DFT results

* high-temperature monoclinic Bi<sub>2</sub>MoO<sub>6</sub>: r²SCANh mean atomic volume 15.2 Å3/atom [expt.: Bi2MoO6 (Pca21): volume 13.59 Å³/atom (diffraction)]
* Mn<sub>4</sub>Nb<sub>2</sub>O<sub>9</sub> (P-3c1): PBE0 E<sub>form</sub> -2.40 eV per atom